Relaxed structures from a DFT study of cubic BN (F-43m) with Mg on 6.25% of the B sites (5.3×10²¹ cm⁻³); periodic array of neutral dopants, at the undoped r2SCAN lattice

They can include metastable forms, forms that only their symmetry keeps from distorting, and reference structures, such as a clean host or a free molecule. Many lattices were held, and may come from another functional.

A doped cell (MgB15N16, net moment 1 μB), relaxed in r2SCAN on the undoped crystal's lattice:
{"group": "I-43m", "cell": {"a": 7.219}, "sites": [["B", "6b", 0, 0, 0.5], ["B", "24g", 0.0044, 0.253, 0.253], ["Mg", "2a", 0, 0, 0], ["N", "8c", 0.1458, 0.1458, 0.1458], ["N", "24g", 0.1213, 0.1213, 0.6255]]}
